Simulation summary

cubic Cu7Cd (Fm-3m, No. 225), 5 GPa
functional: HSE06
density of electronic states g(E) within roughly 0.2 eV on either side of the Fermi level: 0.226 states/eV per atom

In2Zr2Se3S3 (Pm)
functional: rev-vdW-DF2
density of electronic states g(E) within roughly 0.2 eV on either side of the Fermi level: 0.549 states/eV per atom

orthorhombic ZrTi5AlAs2 (Amm2, No. 38)
functional: OFR2
density of electronic states g(E) within roughly 0.2 eV on either side of the Fermi level: 0.432 states/eV per atom

trigonal Hf2Ni4ZnGa (P-3m1, No. 164), uniaxial strain ε = -0.8% along [1-100]
functional: r²SCAN
density of electronic states g(E) within roughly 0.2 eV on either side of the Fermi level: 0.608 states/eV per atom
strain energy E_s: 0.476 meV per atom
tension-positive uniaxial stress: -1.365 GPa

tetragonal IrSn2 (I4/mcm, No. 140)
functional: PBEsol
density of electronic states g(E) within roughly 0.2 eV on either side of the Fermi level: 0.351 states/eV per atom

tetragonal Ta4Pt5 (I4/mmm, No. 139)
functional: LDA
density of electronic states g(E) within roughly 0.2 eV on either side of the Fermi level: 0.958 states/eV per atom

Sc2SbS (R-3m)
functional: HSE06
density of electronic states g(E) within roughly 0.2 eV on either side of the Fermi level: 0.366 states/eV per atom
average Fermi velocity: 5.878 10⁵ m/s

tetragonal PtAg6 (I4/mmm, No. 139), with the lattice vectors of NiAg6
functional: HSE06
density of electronic states g(E) within roughly 0.2 eV on either side of the Fermi level: 0.231 states/eV per atom

tetragonal LuPt2Ni (P4/mmm, No. 123)
functional: LDA
density of electronic states g(E) within roughly 0.2 eV on either side of the Fermi level: 0.865 states/eV per atom
average Fermi velocity: 2.939 10⁵ m/s
spin polarization ratio near the Fermi energy: -17.16 %
largest on-site spin moment: 0.206 Bohr magnetons

LaPdGa (P-6m2)
functional: SCAN+rVV10
density of electronic states g(E) within roughly 0.2 eV on either side of the Fermi level: 0.669 states/eV per atom
average Fermi velocity: 5.028 10⁵ m/s

monoclinic MgCdHg4P4 (C2/m, No. 12)
functional: HLE17
density of electronic states g(E) within roughly 0.2 eV on either side of the Fermi level: 0.117 states/eV per atom

Mg2RuCu (P4/mmm), +2% biaxial strain in the (110) plane
functional: HSE06
density of electronic states g(E) within roughly 0.2 eV on either side of the Fermi level: 0.318 states/eV per atom
average Fermi velocity: 5.823 10⁵ m/s
strain energy E_s: 6.579 meV per atom
half-trace of the in-plane stress tensor (compression negative): 3.479 GPa

hexagonal Pd2AgCu2In (P-6m2, No. 187), 8 GPa
functional: LDA
density of electronic states g(E) within roughly 0.2 eV on either side of the Fermi level: 0.344 states/eV per atom

orthorhombic Mo3Al3Co2 (Pmm2, No. 25)
functional: r²SCAN
density of electronic states g(E) within roughly 0.2 eV on either side of the Fermi level: 0.730 states/eV per atom
spin polarization ratio near the Fermi energy: -24.09 %
largest on-site spin moment: 0.979 Bohr magnetons

TiNb5NiPt (Pmm2), +1.5% biaxial strain in the (100) plane, other dimensions held
functional: HISS+SOC
density of electronic states g(E) within roughly 0.2 eV on either side of the Fermi level: 0.554 states/eV per atom

tetragonal CuInOTe (P4/nmm, No. 129)
functional: BEEF-vdW
density of electronic states g(E) within roughly 0.2 eV on either side of the Fermi level: 0.433 states/eV per atom

tetragonal Pb2CaNSb (P4/mmm, No. 123)
functional: PBEsol
density of electronic states g(E) within roughly 0.2 eV on either side of the Fermi level: 0.377 states/eV per atom

trigonal Rh4NiPt5 (P3m1, No. 156)
functional: PBEsol
density of electronic states g(E) within roughly 0.2 eV on either side of the Fermi level: 1.778 states/eV per atom
spin polarization ratio near the Fermi energy: -9.41 %
largest on-site spin moment: 0.874 Bohr magnetons

trigonal W2VS5Te (P3m1, No. 156)
functional: HSE06+D3(BJ)
density of electronic states g(E) within roughly 0.2 eV on either side of the Fermi level: 0.047 states/eV per atom
spin polarization ratio near the Fermi energy: 52.86 %
largest on-site spin moment: 1.102 Bohr magnetons

tetragonal MgHfNbAg (P4mm, No. 99)
functional: r²SCAN
density of electronic states g(E) within roughly 0.2 eV on either side of the Fermi level: 0.636 states/eV per atom
average Fermi velocity: 3.890 10⁵ m/s

tetragonal Ni2CuSn (P4/mmm, No. 123), with the lattice vectors of Pd2CuSn
functional: LDA (VWN)
density of electronic states g(E) within roughly 0.2 eV on either side of the Fermi level: 0.661 states/eV per atom
average Fermi velocity: 4.058 10⁵ m/s
largest on-site spin moment: 0.000 Bohr magnetons

Ir7Ni2 (P-31m)
functional: r²SCAN
density of electronic states g(E) within roughly 0.2 eV on either side of the Fermi level: 1.168 states/eV per atom

MnSn2 (I4/mcm), +2.4% biaxial strain in the (110) plane, other dimensions held
functional: PBEsol
density of electronic states g(E) within roughly 0.2 eV on either side of the Fermi level: 0.585 states/eV per atom
spin polarization ratio near the Fermi energy: -23.05 %
largest on-site spin moment: 2.461 Bohr magnetons
strain energy E_s: 13.20 meV per atom
half-trace of the in-plane stress tensor (compression negative): 4.568 GPa
measured: unstrained MnSn2 (tetragonal, I4/mcm): ordered moment = 2.3 μB (for Mn, neutron diffraction)

gamma′-Co4N
functional: LDA
density of electronic states g(E) within roughly 0.2 eV on either side of the Fermi level: 1.434 states/eV per atom
spin polarization ratio near the Fermi energy: -75.34 %
largest on-site spin moment: 1.847 Bohr magnetons
measured: Co4N (Pm-3m): ordered moment = 1.48 μB (film, for Co, 300 K, XMCD)

monoclinic Ni2AgSn6 (C2/m, No. 12), +1.5% biaxial strain parallel to (001), zero out-of-plane strain
functional: vdW-DF-cx
density of electronic states g(E) within roughly 0.2 eV on either side of the Fermi level: 0.474 states/eV per atom

orthorhombic Ti5Ga3 (Cmmm, No. 65)
functional: LDA
density of electronic states g(E) within roughly 0.2 eV on either side of the Fermi level: 0.825 states/eV per atom

monoclinic La3Ru2Al3 (C2/m, No. 12)
functional: r²SCAN+D3(BJ)
density of electronic states g(E) within roughly 0.2 eV on either side of the Fermi level: 0.521 states/eV per atom

orthorhombic TaV4Mo (Cmmm, No. 65)
functional: HSE06
density of electronic states g(E) within roughly 0.2 eV on either side of the Fermi level: 0.870 states/eV per atom

D03 Mn3Si
functional: AM05+SOC
remark: doubtful
density of electronic states g(E) within roughly 0.2 eV on either side of the Fermi level: 1.027 states/eV per atom
largest on-site spin moment: 2.199 Bohr magnetons
largest absolute orbital contribution to an atom's magnetic moment: 0.015 Bohr magnetons
measured: ordered moment = 1.72 μB (D0_3, for Mn, 4.2 K, C site)

trigonal TaSiGe (P3112, No. 151), -2.4% [0001] uniaxial strain, lateral dimensions fixed
functional: PBEsol
density of electronic states g(E) within roughly 0.2 eV on either side of the Fermi level: 0.334 states/eV per atom
strain energy E_s: 13.24 meV per atom
tension-positive uniaxial stress: -12.23 GPa

orthorhombic In2Al2NAs3 (Amm2, No. 38)
functional: optB88-vdW
remark: doubtful: the average over energy may be far from the value at the Fermi level itself, and can even change the other way
density of electronic states g(E) within roughly 0.2 eV on either side of the Fermi level: 0.128 states/eV per atom

orthorhombic Ru3Ga2B2 (Cmmm, No. 65)
functional: PBEsol
density of electronic states g(E) within roughly 0.2 eV on either side of the Fermi level: 0.446 states/eV per atom
polycrystalline shear modulus in the Voigt-Reuss-Hill approximation: 61.85 GPa
VRH-averaged elastic modulus E: 171.2 GPa
isotropic Poisson ratio (VRH): 0.384
longitudinal wave speed c_L in a polycrystal: 5.782 km s⁻¹
polycrystalline transverse sound velocity: 2.509 km s⁻¹